{"formula": "orthorhombic Ca2GeO4", "sg": "#70", "xc": "WC", "computed VBM–CBM gap [eV]": 3.65}
{"formula": "orthorhombic Al3Ga2As3Sb2", "sg": "#44", "case": "+1.5% isotropic strain within the (001) plane", "xc": "HSE06", "computed VBM–CBM gap [eV]": 1.38}
{"formula": "tetragonal AlAg4", "sg": "#87", "xc": "HISS", "computed VBM–CBM gap [eV]": 0.00}
{"formula": "TlMgRhI6", "sg": "P312", "xc": "revPBE0", "computed VBM–CBM gap [eV]": 2.91}
{"formula": "orthorhombic Ga3AlRb4Si2Ge2", "sg": "#44", "xc": "HSE06", "computed VBM–CBM gap [eV]": 0.54}
{"formula": "vacancy-ordered double perovskite PtCs2Cl6", "xc": "LDA", "computed VBM–CBM gap [eV]": 1.84, "lab value": "optical gap = 2.16 eV (powder)"}
{"formula": "orthorhombic ZnSb2", "sg": "#71", "xc": "HSEsol+SOC", "computed VBM–CBM gap [eV]": 0.00}
{"formula": "tetragonal NbHf2Si", "sg": "#123", "case": "lattice parameters set to Hf2NbGa values", "xc": "PBEsol+DMFT", "computed VBM–CBM gap [eV]": 0.00}